Simulation summary

With r²SCAN+rVV10, we obtain for LuNb<sub>4</sub>Se<sub>8</sub> (P6<sub>3</sub>/mmc) (remark: the magnetic order is undecided) a largest atomic moment of 0.08 μB, a magnetisation of 0.02 T and a size of the spin polarisation at Fermi level of 20 %.
With r²SCAN0, we obtain for LiCa<sub>7</sub>Te<sub>8</sub>F<sub>48</sub> (R3m) (remark: the magnetic order is undecided) a largest atomic moment of 0.07 μB and a magnetisation of 0.01 T.
Calculations on YFeNiSi2 (I-4m2) with r²SCAN yield a largest atomic moment of 1.89 μB, a magnetisation of 0.00 T, a size of the spin polarisation at Fermi level of 0.00 % and a lead of parallel spins over the best other order of -62 meV per magnetic atom.
With r²SCAN+U+rVV10, we obtain for pyrochroite Mn(OH)2 (P-3m1) a largest atomic moment of 4.29 μB, a magnetisation of 0.00 T and a lead of parallel spins over the best other order of -3 meV per magnetic atom. When it is measured, the ordered moment is 4.95 μB (powder, for Mn, low-temperature magnetic structure determination).
Calculations on Ta<sub>2</sub>VN<sub>3</sub> (P-62m) with r²SCAN yield a largest atomic moment of 0.47 μB, a magnetisation of 0.00 T, a size of the spin polarisation at Fermi level of 0.00 % and a lead of parallel spins over the best other order of -12.4 meV per magnetic atom.
With r²SCAN+U, we obtain for Rb<sub>2</sub>FeO<sub>4</sub> (Pnma) (remark: the magnetic order is undecided) a largest atomic moment of 1.43 μB, a magnetisation of 0.00 T and a lead of parallel spins over the best other order of 0.0 meV per magnetic atom.
Calculations on ScHf<sub>2</sub>TaC<sub>4</sub> (R-3m) with r²SCAN (remark: the magnetic order is undecided) yield a largest atomic moment of 0.17 μB, a magnetisation of 0.02 T, a size of the spin polarisation at Fermi level of 33 % and a lead of parallel spins over the best other order of 0.0 meV per magnetic atom.
Calculations on MgMnO3 (R3c) with HSE06 yield a largest atomic moment of 2.60 μB, a magnetisation of 0.75 T and a lead of parallel spins over the best other order of 4 meV per magnetic atom. Experimentally, MgMnO3 (R-3) has an ordered moment of 2.527 μB (for Mn, 3 K, powder neutron diffraction).
Calculations on Mg<sub>4</sub>MnGe<sub>3</sub>O<sub>12</sub> (R-3) with r²SCAN+U yield a largest atomic moment of 2.62 μB, a magnetisation of 0.00 T and a lead of parallel spins over the best other order of -2 meV per magnetic atom.
Calculations on Mn4ScN5 (C2/m) with r²SCAN yield a largest atomic moment of 3.28 μB, a magnetisation of 0.00 T, a size of the spin polarisation at Fermi level of 0.00 % and a lead of parallel spins over the best other order of -76 meV per magnetic atom.
Calculations on CuZn<sub>23</sub>O<sub>24</sub> (C2/m) with r²SCANh (remark: the magnetic order is undecided) yield a largest atomic moment of 0.72 μB and a magnetisation of 0.03 T.
Calculations on Gd<sub>3</sub>MgHO<sub>5</sub> (Cmc2<sub>1</sub>) with r²SCAN (remark: the magnetic order is undecided) yield a largest atomic moment of 6.87 μB, a magnetisation of 0.57 T and a lead of parallel spins over the best other order of -4 meV per magnetic atom.
With r²SCAN, we obtain for Hf26N35 (C2/m) (remark: the magnetic order is undecided) a largest atomic moment of 0.17 μB, a magnetisation of 0.01 T, a size of the spin polarisation at Fermi level of 36 % and a lead of parallel spins over the best other order of 0.0 meV per magnetic atom.
With r²SCAN+rVV10, we obtain for KSn30MoSe32 (P1) (remark: the magnetic order is undecided) a largest atomic moment of 1.95 μB, a magnetisation of 0.02 T and a lead of parallel spins over the best other order of 0.0 meV per magnetic atom.
With r²SCAN+U, we obtain for Sr<sub>4</sub>TiGeV<sub>2</sub>O<sub>12</sub> (P4/mmm) a largest atomic moment of 0.77 μB, a magnetisation of 0.00 T and a lead of parallel spins over the best other order of -14 meV per magnetic atom.
Calculations on TaAgAu (P4/nmm) with r²SCAN (remark: the magnetic order is undecided) yield a largest atomic moment of 0.32 μB, a magnetisation of 0.10 T, a size of the spin polarisation at Fermi level of 8 % and a lead of parallel spins over the best other order of 0.0 meV per magnetic atom.